Cs3KCl2I2 (I4/mmm) by PET-OMAD-S (machine-learned potential) -> shear modulus (VRH average) 5.67 GPa, Young's modulus (Voigt–Reuss–Hill average) 14.87 GPa, max. Γ phonon freq. (computed cell) 140.4 cm^-1, VRH Poisson's ratio 0.312, v_L (polycrystal) 2.481 km s⁻¹, transverse elastic wave velocity in the polycrystal 1.296 km s⁻¹
CdHg3Se2Te2 (Cmm2) by DFT-LDA -> shear modulus (VRH average) 14.17 GPa, Young's modulus (Voigt–Reuss–Hill average) 38.87 GPa, VRH Poisson's ratio 0.372, v_L (polycrystal) 3.027 km s⁻¹, transverse elastic wave velocity in the polycrystal 1.367 km s⁻¹, Debye characteristic temperature from elastic data 146.3 K
Sr4Li4Al3Sn (P3m1) by SevenNet-l3i5 (machine-learned potential) -> shear modulus (VRH average) 12.90 GPa, Young's modulus (Voigt–Reuss–Hill average) 32.65 GPa, max. Γ phonon freq. (computed cell) 284.6 cm^-1, VRH Poisson's ratio 0.266, v_L (polycrystal) 3.783 km s⁻¹, transverse elastic wave velocity in the polycrystal 2.138 km s⁻¹
BaSr2Hg3 (P-3m1) by SevenNet-l3i5 (machine-learned potential) -> shear modulus (VRH average) 13.21 GPa, Young's modulus (Voigt–Reuss–Hill average) 33.77 GPa, max. Γ phonon freq. (computed cell) 101.1 cm^-1, mixing enthalpy with respect to Pm-3m SrHg and Pm-3m BaHg 7.567 meV/atom, VRH Poisson's ratio 0.278, v_L (polycrystal) 2.417 km s⁻¹
Co4HfZrSi4 (Cmmm) by SevenNet-0 (machine-learned potential) -> shear modulus (VRH average) 55.54 GPa, Young's modulus (Voigt–Reuss–Hill average) 150.6 GPa
ordered Ta0.75Nb0.25 (Fm-3m) by PET-OMAD-S (machine-learned potential) -> shear modulus (VRH average) 22.97 GPa, Young's modulus (Voigt–Reuss–Hill average) 65.93 GPa, max. Γ phonon freq. (computed cell) 183.2 cm^-1, mixing energy relative to Nb and Ta in the Im-3m structure 3.871 meV/atom
In2GaAlSb4 (R3m) by MACE-MPA-0 (machine-learned potential) -> shear modulus (VRH average) 20.44 GPa, Young's modulus (Voigt–Reuss–Hill average) 53.11 GPa, elastic constant C11 76.52 GPa, elastic constant C12 29.32 GPa, elastic constant C13 25.20 GPa, elastic constant C33 84.15 GPa
ScInGaN3 (P21/m) by PET-OMAD-S (machine-learned potential) -> shear modulus (VRH average) 101.1 GPa, Young's modulus (Voigt–Reuss–Hill average) 258.8 GPa, VRH Poisson's ratio 0.280, v_L (polycrystal) 6.979 km s⁻¹, transverse elastic wave velocity in the polycrystal 3.857 km s⁻¹, Debye characteristic temperature from elastic data 574.3 K
Mg3ZnSiGeO8 (P3m1) by MACE-MPA-0+D3(BJ) (machine-learned potential) -> shear modulus (VRH average) 43.67 GPa, Young's modulus (Voigt–Reuss–Hill average) 116.2 GPa, max. Γ phonon freq. (computed cell) 914.5 cm^-1, mixing enthalpy with respect to P-3m1 Mg3ZnSi2O8 and P-3m1 Mg3ZnGe2O8 -0.445 meV/atom, VRH Poisson's ratio 0.331, v_L (polycrystal) 6.566 km s⁻¹
ordered Ta0.5Nb0.5Te4 (P422) by GGA-PBE -> shear modulus (VRH average) 20.27 GPa, Young's modulus (Voigt–Reuss–Hill average) 50.40 GPa, max. Γ phonon freq. (computed cell) 211.4 cm^-1, VRH Poisson's ratio 0.243, v_L (polycrystal) 2.909 km s⁻¹, transverse elastic wave velocity in the polycrystal 1.694 km s⁻¹
InGaAl2O6 (R3) by MACE-MPA-0 (machine-learned potential) -> shear modulus (VRH average) 94.74 GPa, Young's modulus (Voigt–Reuss–Hill average) 244.7 GPa, max. Γ phonon freq. (computed cell) 665.8 cm^-1, mixing enthalpy with respect to R32 GaAlO3 and R32 InAlO3 4.378 meV/atom, VRH Poisson's ratio 0.291, v_L (polycrystal) 7.628 km s⁻¹
AlGa5P3As3 (Cm) by PET-MAD-S 1.6 (machine-learned potential) -> shear modulus (VRH average) 44.04 GPa, Young's modulus (Voigt–Reuss–Hill average) 109.6 GPa, max. Γ phonon freq. (computed cell) 411.9 cm^-1, mixing enthalpy with respect to R3m Al2PAs and R3m Ga2PAs 3.944 meV/atom, VRH Poisson's ratio 0.245, Vickers hardness predicted by an empirical model 6.650 GPa
Y2ScInAl8N12 (Cm) by PET-OMAD-S (machine-learned potential) -> shear modulus (VRH average) 79.16 GPa, Young's modulus (Voigt–Reuss–Hill average) 205.7 GPa, max. Γ phonon freq. (computed cell) 765.4 cm^-1, mixing enthalpy with respect to Cm YScAl4N6 and Cm YInAl4N6 -1.221 meV/atom, VRH Poisson's ratio 0.299, v_L (polycrystal) 8.157 km s⁻¹
BaNbMnAs2 (I-4m2) by PET-OMat-S (machine-learned potential) -> shear modulus (VRH average) 27.58 GPa, Young's modulus (Voigt–Reuss–Hill average) 71.01 GPa, elastic constant C11 80.80 GPa, elastic constant C12 51.84 GPa, elastic constant C13 40.22 GPa, elastic constant C33 76.55 GPa
Ti5C2N3 (C2/m) by PET-MAD-S 1.6 (machine-learned potential) -> shear modulus (VRH average) 172.5 GPa, Young's modulus (Voigt–Reuss–Hill average) 425.2 GPa; vs experiment: TiC0.40N0.60 (alloy, Fm-3m): shear modulus = 199 GPa (296 K, surface Brillouin scattering); TiC0.40N0.60 (rocksalt (B1), Fm-3m): Young's modulus = 473 GPa (ceramic, 296 K, surface Brillouin scattering)
BiNbTe4 (Pmn21) by PET-OMAD-S (machine-learned potential) -> shear modulus (VRH average) 15.90 GPa, Young's modulus (Voigt–Reuss–Hill average) 40.50 GPa
AlInGa2Zn2O8 (C2/m) by r2SCAN+D4 -> shear modulus (VRH average) 85.97 GPa, Young's modulus (Voigt–Reuss–Hill average) 223.9 GPa, max. Γ phonon freq. (computed cell) 694.5 cm^-1, mixing enthalpy with respect to Imma InGaZnO4 and Imma AlGaZnO4 16.78 meV/atom, VRH Poisson's ratio 0.302, v_L (polycrystal) 7.079 km s⁻¹
In2GaAsSb2 (P3m1) by GGA-PBEsol -> shear modulus (VRH average) 23.21 GPa, Young's modulus (Voigt–Reuss–Hill average) 60.11 GPa, elastic constant C11 82.13 GPa, elastic constant C12 34.33 GPa, elastic constant C13 28.93 GPa, elastic constant C33 90.83 GPa
ordered CdAs0.5P1.5 (C2) by PET-OMAD-S (machine-learned potential) -> shear modulus (VRH average) 24.69 GPa, Young's modulus (Voigt–Reuss–Hill average) 63.18 GPa, max. Γ phonon freq. (computed cell) 442.6 cm^-1, mixing enthalpy with respect to I4122 CdAs2 and I4122 CdP2 10.03 meV/atom, VRH Poisson's ratio 0.280, v_L (polycrystal) 4.082 km s⁻¹
Al3In3Ga2P6As2 (P1) by PET-OMat-S (machine-learned potential) -> shear modulus (VRH average) 37.70 GPa, Young's modulus (Voigt–Reuss–Hill average) 95.28 GPa, max. Γ phonon freq. (computed cell) 414.9 cm^-1, mixing enthalpy with respect to Cm In3GaP3As and Cm Al3GaP3As 2.686 meV/atom, VRH Poisson's ratio 0.264, Vickers hardness predicted by an empirical model 5.693 GPa
ordered CeSi0.5Ge0.5 (Pmn21) by MACE-MPA-0 (machine-learned potential) -> shear modulus (VRH average) 36.12 GPa, Young's modulus (Voigt–Reuss–Hill average) 90.78 GPa
Pd5Pt3Ge4Si4 (Pm) by PET-OMat-S (machine-learned potential) -> shear modulus (VRH average) 51.19 GPa, Young's modulus (Voigt–Reuss–Hill average) 136.8 GPa, max. Γ phonon freq. (computed cell) 371.7 cm^-1, mixing enthalpy with respect to Pm Pt2GeSi and Pm Pd2GeSi -12.43 meV/atom
gold (Au) by SevenNet-l3i5 (machine-learned potential) -> shear modulus (VRH average) 9.85 GPa, Young's modulus (Voigt–Reuss–Hill average) 28.87 GPa, elastic constant C11 154.2 GPa, elastic constant C12 131.5 GPa, elastic constant C44 8.96 GPa, VRH Poisson's ratio 0.465; vs experiment: shear modulus = 28 GPa (hard), Young's modulus = 81 GPa (fcc, 293 K), C11 = 192.9 GPa (fcc, single crystal, 298 K), C12 = 162 GPa (cubic, single crystal, 298 K, adiabatic), C44 = 42 GPa (cubic, single crystal, 296.5 K), Poisson's ratio = 0.42
YScTaNbO8 (P2) by SevenNet-0 (machine-learned potential) -> shear modulus (VRH average) 48.33 GPa, Young's modulus (Voigt–Reuss–Hill average) 129.8 GPa, max. Γ phonon freq. (computed cell) 779.3 cm^-1, VRH Poisson's ratio 0.343, v_L (polycrystal) 5.870 km s⁻¹, transverse elastic wave velocity in the polycrystal 2.872 km s⁻¹